Simulation summary

vdW-DF run on tetragonal VWO₅ [I4mm] finished: near-Fermi-level density of states (DOS, window half-width ≈ 0.2 eV) = 0.343 states/eV per atom
DFT-PBEsol run on tetragonal VSiO₄ [I4₁md] finished: ΔHf = -2.55 eV per atom
DFT-r2SCAN run on monoclinic Ge₁₁C [Cm] finished: mean atomic volume = 20.8 Å^3/atom
DFT-PBEsol run on cubic Mg₃CdO₄ [Pm3̄m], biaxial ε∥ = -1%, (001) plane finished: me* = 0.26 m₀
MACE-MPA-0 (machine-learned potential) run on rhombohedral Ca₃ZnO₄ [R3̄m] finished: compression modulus = 117 GPa
WC+SOC run on hexagonal GaSe [P6₃/mmc], +3% equibiaxial strain in (112̄0), other strain components zero finished: calculated bandgap energy = 0.00 eV [lab value: unstrained GaSe (phase not stated): band gap = 2.05 eV (298 K)]
HSE06@PBE run on hexagonal NaLiSe₂ [P6₃/mmc] finished: calculated bandgap energy = 1.06 eV
DFT (LDA) run on Ca2ZnMoO6 [I4/m] (remark: doubtful: it includes the strain energy of another functional's geometry) finished: ΔHf = -2.68 eV per atom
GFN1-xTB (tight binding) run on 4H-Cu finished: mean atomic volume = 14.0 Å^3/atom [lab value: Cu (Fm-3m): volume = 11.81 Å³/atom (diffraction)]
SevenNet-0 (machine-learned potential) run on orthorhombic AgZnF₃ [Pnma] finished: ΔHf = -1.75 eV per atom
optB88-vdW run on berndtite (SnS₂) [P3̄m1] finished: mean atomic volume = 23.5 Å^3/atom
DFT-r2SCAN run on orthorhombic Ru₃Cu₂NiAl₆ [Cmmm], under uniaxial strain of -1.2% in the [010] direction finished: distance from Ru to its farthest first-shell neighbor = 3.018 Å, mean strain normal to the load axis = 0.291 %
DFT-r2SCAN run on orthorhombic Na₃LiZn₂S₄ [Imm2], under uniaxial strain of +1.6% in the [100] direction (remark: doubtful) finished: mh* (harmonic average over directions) = 0.705 m₀
GFN1-xTB (tight binding) run on wurtzite SiC finished: mean atomic volume = 11.3 Å^3/atom [lab value: volume = 10.34 Å³/atom (diffraction)]
DFT (LDA) run on monoclinic TlInN₂ [Cm], [001]–[010] shear strain: +4.5% finished: E(ε) − E(0) = 4.646 meV atom⁻¹, stress in shear = 2.054 GPa
DFT-r2SCAN run on HfZr2N3 [I4/mmm] finished: near-Fermi-level density of states (DOS, window half-width ≈ 0.2 eV) = 0.303 states/eV per atom